First-principles data

According to GGA-PBEsol, tetragonal SrMgAg5 [#119] (+1% biaxial strain parallel to (001)) has a volume of 20.2 A^3/atom.

Experiment gives Zr0.5Ti0.5Se2 (P2/m) a volume of 23.13 Å³/atom (diffraction). According to rVV10, monoclinic ordered Zr0.5Ti0.5Se2 [#5] has a volume of 24.3 A^3/atom.

At the BEEF-vdW level, tetragonal K2LaNb5O15 [#127] (-3.6% biaxial strain parallel to (001)) shows an electron band mass of 0.71 m₀.

At the r2SCAN+D3(BJ) level, trigonal ordered Hf0.5Ti0.5Br3 [#162] (+4.5% biaxial strain parallel to (11-20)) shows a mean biaxial stress (tension positive) of 0.282 GPa.

According to DFT-LDA, VSn2S3Te2Se [Cm] (on the lattice of TaSn2S3Te2Se) (remark: doubtful) has a density of states within about 0.2 eV of the Fermi energy of 0.552 states/eV per atom.

According to GGA-PBEsol, Mg3Nb2O8 [C2/m] (-1% uniaxial strain along [100]) has a volume of 11.7 A^3/atom.

At the HSE06+D3(BJ) level, monoclinic HfSe3 [#11] (-3% equibiaxial strain in (001), other strain components zero) (remark: doubtful) shows a computed minimum direct band gap of 0.874 eV.

According to r2SCAN+rVV10, monoclinic MoTlOCl4 [#5] has a unit cell dimension a of 11.79 Å, a lattice parameter b of 4.027 Å, a lattice parameter c of 7.342 Å, a calculated density of 4.635 g/cm^3, a mean NN distance of 2.289 Å and a β (conventional cell) of 109.7 °.